Computed values

Crystal, Space group, System, experimental value, Method, Remark, Result
SnPtS4, P-3m1, +4.5% axial strain in the [1-100] direction, -, HSE06+D3(BJ), -, computed E_g 1.20 eV
Ir3CuAl4, P4/mmm, -, -, DFT (PBEsol), -, E_form -0.75 eV per atom
Na2LiInBr6, R3, -, -, DFT (r2SCAN), -, unit-cell parameter a 6.991 Å; c-axis length 21.02 Å; ρ 3.623 g/cm^3; average nearest-neighbor distance ⟨d_NN⟩ 2.741 Å; Br–neighbour distance averaged over the 4 closest atoms 2.848 Å
Se5S3, P1, -, -, HSE06+D3, -, min. optical phonon freq. at Γ (imag. as negative) 24.20 1/cm
SrZn2GaSi, I4mm, +0.8% axial strain in the [100] direction, -, DFT (PBEsol), -, min. optical phonon freq. at Γ (imag. as negative) 77.72 1/cm
W2TiMoTe8, P-6m2, +0.75% axial strain in the [11-20] direction, -, rVV10, -, "average DOS within approximately ±0.4 eV of the Fermi level 0.307 states/eV per atom; strain-induced change in total energy 0.382 meV per atom; uniaxial stress (+ tensile, − compressive) 0.635 GPa"
Heusler ScCo2Sn, -, -, volume 14.81 Å³/atom (diffraction), DFT (PBEsol), -, atomic volume 14.3 Å3/atom
K2TlCl3, Immm, (100) in-plane biaxial strain of +1%, -, DFT (LDA), without LO-TO splitting, top zone-centre optical mode 165 1/cm
InMoO4F, C2/m, -, -, DFT (r2SCAN), -, "relative permittivity ε_r (electronic contribution, averaged over directions) 2.915; direction-averaged n(0) 1.707"
Y8Si5C, I-4, "(001)-plane biaxial strain: +2.4%, cell clamped out of plane", -, DFT (r2SCAN), -, average DOS within approximately ±0.4 eV of the Fermi level 0.348 states/eV per atom; strain-induced change in total energy 14.78 meV per atom; mean in-plane stress (negative in compression) 3.943 GPa
manganese sulfide, I-4m2, -, "MnS (α, Fm-3m): ordered moment 5 μB (for Mn, 4.2 K)", DFT (LDA), -, frequency of the highest optical mode at Γ in the computed cell 344.8 1/cm; maximum atom-resolved spin moment 4.145 μ_B
Cs2PdF6, P-3m1, under 20 GPa, -, DFT (r2SCAN), -, "min. optical phonon freq. at Γ (imag. as negative) 104.4 1/cm; relative permittivity ε_r (electronic contribution, averaged over directions) 3.325; direction-averaged n(0) 1.823; birefringence (n_e − n_o) -0.006"
Cd6Zn2Se5Te3, P3m1, -, -, PET-OMat-S+D3(BJ) (machine-learned potential), -, G_H 14.55 GPa; E_VRH 39.57 GPa; second-order elastic constant C11 65.40 GPa; second-order elastic constant C12 38.50 GPa; second-order elastic constant C13 33.34 GPa; second-order elastic constant C33 83.83 GPa
Ag3Cd, Pm-3m, -, -, WC, -, atomic volume 17.6 Å3/atom
ordered Ba0.25Ca0.75Te, P4/mmm, under 2 GPa, -, TM, -, computed E_g 1.34 eV
Hg3Zn2Al, Cmmm, -, -, DFT (r2SCAN), -, ρ 10.61 g/cm^3; average nearest-neighbor distance ⟨d_NN⟩ 2.768 Å; unit-cell parameter a 5.560 Å; c-axis length 2.768 Å; mean bond length between the Hg site and its 8 nearest neighbours 2.930 Å
hexagonal zinc sulfide, -, "-4.5% strain along the [1-100] axis, no transverse cell relaxation", "unstrained ZnS (2H, P63mc): band gap 3.91 eV (2 K, gap at Gamma)", hybrid DFT (HSE06), -, computed E_g 3.48 eV
SrCuTeF, P4/nmm, +2.4% axial strain in the [100] direction, -, hybrid DFT (HSE06), -, "computed direct gap E_g,dir 2.361 eV"
ordered LaAl1.5Ga0.5, Pmm2, using the La2Al3Si cell parameters, -, r2SCAN+D3(BJ), doubtful, average DOS within approximately ±0.2 eV of the Fermi level 0.566 states/eV per atom
Sr4PtAu, P4/mmm, -, -, MACE-MPA-0 (machine-learned potential), -, min. optical phonon freq. at Γ (imag. as negative) 40.52 1/cm
Cu2ZnGeSeSTe2, Cm, using the Cu2ZnSiSeSTe2 cell parameters, -, hybrid DFT (HSE06), doubtful, computed E_g 0.50 eV
ZrS2Br2, C2/m, (001) in-plane biaxial strain of +1%, -, r2SCAN+D3(BJ), -, min. optical phonon freq. at Γ (imag. as negative) 60.98 1/cm
ordered PbSe0.8Te0.2, C2/m, +0.75% axial strain in the [001] direction, -, GFN1-xTB (tight binding), -, min. optical phonon freq. at Γ (imag. as negative) -53.40 1/cm
CsKAg2Te2, P-3m1, -, -, hybrid DFT (HSE06), -, atomic volume 35.3 Å3/atom
CsClF, I4/mmm, -, -, PBEsol+SOC, -, computed E_g 3.12 eV
OsAsSe, P21/c, -, -, hybrid DFT (HSE06), -, min. optical phonon freq. at Γ (imag. as negative) 120.7 1/cm
SbAsP2, Cm, -, -, SCAN+rVV10, -, average DOS within approximately ±0.4 eV of the Fermi level 0.133 states/eV per atom
Cu2ZnGeTe4, I-4, -, -, SevenNet-l3i5 (machine-learned potential), -, atomic volume 28.0 Å3/atom
Ti4GaC2Se, P-6m2, -, -, r2SCAN-L, -, atomic volume 13.6 Å3/atom
Nb2Mo2CN2, Imm2, -, -, vdW-DF2, -, atomic volume 12.4 Å3/atom
NiAlGa, Amm2, -, -, r2SCAN+rVV10, -, atomic volume 14.8 Å3/atom
Ag3Y6Al2In, Immm, using the Mg3Y6Al2In cell parameters, -, DFT (PBEsol), -, min. optical phonon freq. at Γ (imag. as negative) 25.59 1/cm